Simulation summary

We ran PET-OMat-S (machine-learned potential) on orthorhombic Sn7C [Amm2, No. 38] and found that its cell volume per atom is 31 A^3/atom.
We ran r²SCAN on cubic MoRhCu4 [F-43m, No. 216] and found that its cell volume per atom is 12 A^3/atom.
We ran BLYP on B2 NiMn [Pm-3m, No. 221] (ε_[001] = +4.5%, uniaxial) and found that its cell volume per atom is 13 A^3/atom. As measured, unstrained NiMn (Pm-3m) has a volume of 13.23 Å³/atom (diffraction).
We ran GGA-PBEsol on monoclinic Tl2HfZrS4Cl2 [Pm, No. 6] and found that its cell volume per atom is 26 A^3/atom.
We ran SevenNet-l3i5 (machine-learned potential) on BaLuO6Br [P312] (at 3 GPa) and found that its cell volume per atom is 16 A^3/atom.
When Li2RaGeSe4 [I-42m] (+0.8% biaxial strain in the (001) plane) is calculated with r2SCAN+D3(BJ)-ATM, the cell volume per atom is 27 A^3/atom.
When MoSSe [Cm] is calculated with GFN1-xTB (tight binding) (remark: doubtful: it relaxed to a cell whose proportions differ from the given one's by over 8%), the cell volume per atom is 19 A^3/atom.
We ran GGA-PBEsol on trigonal SrPbCu2Sb2 [P-3m1, No. 164] and found that its cell volume per atom is 25 A^3/atom.